First-principles data

formula; space group; case; method; remark; result; lab value
β-MnO₂; -; +2.4% biaxial strain in the (001) plane, other dimensions held; HSE06 hybrid DFT; doubtful: differences from other cells or methods may come from unequal k-meshes, smearings or other settings; highest spin moment of any atom 2.559 μB; unstrained MnO2 (P42/mnm): ordered moment 2.34 μB (for Mn)
NaAgN2O4; Cm; -; DFT (PBE); -; average volume per atom 15.3 Å³/atom; NaAgN2O4 (F222): volume 14.32 Å³/atom (diffraction)
CdAu₂Ni₄Li; Pmmm; -; DFT-LDA; doubtful; near-Fermi-level density of states (DOS, window half-width ≈ 0.2 eV) 0.899 states/eV per atom; -
GdAu3In3; Pmmn; -; PBE+U; -; heat of formation -0.43 eV/atom; -
antifluorite Cu₂Se; -; -; SevenNet-l3i5 (machine-learned potential); -; "elastic stiffness c11 60.56 GPa; elastic stiffness c12 85.20 GPa; elastic stiffness c44 -3.01 GPa"; -
CuI; -; free-standing 2D crystal; DFT-LDA; -; heat of formation -0.32 eV/atom; -
cubic perovskite TiBaO₃; -; started as Pm-3m; r2SCAN meta-GGA; -; "cell parameter a 3.994 Å; mass density 6.078 g cm⁻³; average nearest-neighbor distance 2.162 Å; closest interatomic contact involving titanium 1.997 Å"; a = 4.018 Å (cubic perovskite, above 120 C), density 6.02 g/cm³ (cubic)
ordered W₀.₅Mo₀.₅Zn₆; R3̄m; -3% biaxial strain in the (0001) plane; DFT (PBE); doubtful; "near-Fermi-level density of states (DOS, window half-width ≈ 0.4 eV) 0.364 states/eV per atom; spin polarization around the Fermi energy -11.29 %"; -
Cd4SnSiO8; F-43m; -; rSCAN; -; average volume per atom 12.8 Å³/atom; -
YAlO₃; P3m1; -; DFT (PBEsol); -; "hole conductivity effective mass (directional harmonic mean) 1.284 m₀; G_VRH 34.16 GPa; Hill-averaged Young's modulus 92.15 GPa; elastic stiffness c11 267.2 GPa; elastic stiffness c12 134.1 GPa"; -
Ga₈ScCa; C2/m; -; DFT (PBEsol); -; theoretical band gap 0.00 eV; -
AlGa₂N₂As; P3m1; -; WC; -; near-Fermi-level density of states (DOS, window half-width ≈ 0.2 eV) 0.150 states/eV per atom; -
WSnS₄; P2/m; at 4 GPa; rev-vdW-DF2; -; average volume per atom 19.3 Å³/atom; -
NbTaLi₂O₆; R3; -; DFT (PBEsol); -; average volume per atom 10.5 Å³/atom; -
SnSSe; R3m; -0.8% uniaxial strain along [1-100]; DFT (PBE); -; "strain energy Es 0.306 meV atom⁻¹; uniaxial tensile stress (negative in compression) -0.458 GPa"; -
TaNb2N3; Amm2; +1.5% uniaxial strain along [100], other dimensions held; DFT (PBEsol); -; "near-Fermi-level density of states (DOS, window half-width ≈ 0.2 eV) 0.076 states/eV per atom; strain energy Es 5.768 meV atom⁻¹; uniaxial tensile stress (negative in compression) 11.87 GPa"; -
Zn₃MgS₂Se₂; P3m1; -; DFT (PBEsol); -; average volume per atom 21.6 Å³/atom; -
PtFe; R3̄m; -; DFT (PBE); -; "near-Fermi-level density of states (DOS, window half-width ≈ 0.2 eV) 0.766 states/eV per atom; average band velocity magnitude at EF 4.442 10⁵ m/s; spin polarization around the Fermi energy -51.04 %; highest spin moment of any atom 2.923 μB"; PtFe (P4/mmm): ordered moment 2.8 μB (for Fe, by neutron diffraction, on a bulk sample)
Mo₃NbS₈; P6̄m2; -0.75% uniaxial strain along [0001]; PBE+D3(BJ); -; near-Fermi-level density of states (DOS, window half-width ≈ 0.4 eV) 0.189 states/eV per atom; -
Al3B5N8; Pmm2; at 1 GPa; r2SCAN meta-GGA; doubtful; hole conductivity effective mass (directional harmonic mean) 1.253 m₀; -
Zn₃Cd₂MgO₆; P3m1; -; DFT (PBE); -; "cell parameter a 3.388 Å; c-axis lattice parameter 16.68 Å; mass density 5.420 g cm⁻³; average nearest-neighbor distance 2.025 Å"; -
WSi; Cmmm; -; LAK; -; heat of formation 0.34 eV/atom; -
LiNbO3-type TaLiO₃; -; started as Cc; MACE-MPA-0 (machine-learned potential); -; relative total energy (C2/c phase taken as zero) -52.17 meV atom⁻¹; -
CaF₂; Pmc2₁; +3.38% shear strain between [100] and [010]; r2SCAN meta-GGA; -; "strain energy Es 0.645 meV atom⁻¹; tangential stress 0.404 GPa"; -
ordered In₀.₅Ga₀.₅Sb; Cm; -; MACE-MPA-0 (machine-learned potential); -; average volume per atom 32.8 Å³/atom; -
V₂InAgO₆; P4/mmm; -; rSCAN; doubtful; highest spin moment of any atom 0.753 μB; -
CoPtPdNi; Pm; -1% biaxial strain in the (001) plane; DFT (PBE); -; "near-Fermi-level density of states (DOS, window half-width ≈ 0.2 eV) 1.208 states/eV per atom; spin polarization around the Fermi energy -66.60 %; highest spin moment of any atom 1.896 μB"; -
Sn₂CdMgO₆; R3; -; HSEsol; -; theoretical band gap 3.05 eV; -
CrAg₂O₄; Cmcm; on the lattice of Na2CrO4; DFT (PBEsol); -; hole conductivity effective mass (directional harmonic mean) 1.220 m₀; -
hcp Zr; -; -; EAM (force field); -; average volume per atom 23.2 Å³/atom; volume 23.28 Å³/atom (diffraction)
In₂Mn₃Re₃C₂; P4̄m2; -; PET-OMat-S (machine-learned potential); not the ground state; heat of formation 0.18 eV/atom; -
RbCs₂F₃; I4/mmm; +2.4% biaxial strain in the (110) plane, other dimensions held; DFT (PBE); -; εs 14.8; -